DFT results

We ran MACE-MPA-0 (machine-learned potential) on TaGeNi12Ga2 [I4/mmm] and found that its elastic constant C44 is 120.1 GPa, its Poisson's ratio (Hill average) is 0.303, its longitudinal speed of sound in a polycrystal is 5.569 km/s, its transverse speed of sound in a polycrystal is 2.959 km/s and its elastic Debye temperature is 433.8 K.

When Cd2OSe [P4/nmm] is calculated with BEEF-vdW, the energy of formation is -0.73 eV per atom.

When SrLu2HfO6 [R-3] (+2% biaxial strain in the (0001) plane) is calculated with r2SCANh, the calculated smallest direct gap is 5.065 eV.

We ran r2SCAN on Nb4Co3Ni3Cu2 [Pm] (-0.8% biaxial strain in the (001) plane) and found that its longest distance from Nb to its first shell of neighbours is 2.960 Å and its strain normal to the (001) plane is 0.651 %.

We ran HSE06 on InCoS2 [R-3m] (on the lattice of AuCoS2) and found that its calculated band gap is 0.00 eV.

We ran PBEsol on FeNaF3 [Cmcm] ([010] axis strained uniaxially by +2%) and found that its longest distance from Fe to its first shell of neighbours is 2.093 Å and its mean transverse strain is -0.741 %.

We ran LDA on SnHf2SSe5 [P3m1] ((0001)-plane biaxial strain: -1%) (remark: doubtful: the gap is so narrow that the bands may be inverted) and found that its mean electron mass is 0.39 electron masses.

We ran MACE-MPA-0 (machine-learned potential) on CaSr2BaSb2O [I4mm] and found that its lowest optical phonon at the zone centre (negative if imaginary) is 50.40 cm⁻¹.

When Mg3TiZr2 [P4/mmm] is calculated with r2SCAN, the energy of formation is 0.14 eV per atom.

We ran PBEsol on Sc2Ge2Te7 [C2/m] and found that its volume is 33.2 Å³ per atom.

We ran LDA on SnPt2Pu2 [P4/mbm] and found that its volume is 20.9 Å³ per atom.

When Ni7Fe2 [P-62m] ((10-10)-plane biaxial strain: -2.4%) is calculated with r2SCAN, the volume is 10.5 Å³ per atom.

When Ba2SnTiO6 [Fm-3m] is calculated with GW (G0W0@PBE), the calculated smallest direct gap is 4.880 eV.

We ran PET-OMAD-S (machine-learned potential) on AlLiCu4 [C2/m] and found that its volume is 11.9 Å³ per atom.

When SnGeSc4S8 [R3m] is calculated with PBEsol, the energy of formation is -1.41 eV per atom.

We ran HSE06 on W2Rh2CoAl5 [P1] (P1 order) (remark: doubtful: it includes the strain energy of another functional's geometry) and found that its energy of formation is -0.51 eV per atom.

We ran LDA on CdZnTe2 [P4/mmm] and found that its calculated band gap is 0.00 eV.

When ZrNbSi2Bi2 [P4mm] (-2.4% uniaxial strain along [001]) is calculated with PET-MAD-S 1.6 (machine-learned potential), the energy relative to the unstrained cell is 3.496 meV/atom and the uniaxial stress, positive in tension is -2.441 GPa.

When CoNb15 [Cmmm] is calculated with MGGAC, the density of states within about 0.4 eV of the Fermi level is 1.148 states/eV per atom.

When PtSn2ZrSe8 [P2/m] (under 1 GPa) is calculated with HSE12, the calculated band gap is 1.03 eV.

We ran r2SCAN on elpasolite SmNaCs2Cl6 and found that its calculated band gap is 0.00 eV. As measured, SmNaCs2Cl6 (Fm-3m) has an optical gap of 4.71 eV (nanostructure, UV-vis absorption).

We ran HSEsol on Au8In2SnPbSb4 [Cmmm] and found that its volume is 22.6 Å³ per atom.

When RhCo2Ni9 [P4/mmm] is calculated with v2-sregTM, the density of states within about 0.4 eV of the Fermi level is 1.243 states/eV per atom, the spin polarisation near the Fermi level is -66.41 % and the largest spin moment on one atom is 1.830 μB.

When AlErSi2 [P-3m1] is calculated with LDA (VWN), the calculated band gap is 0.00 eV.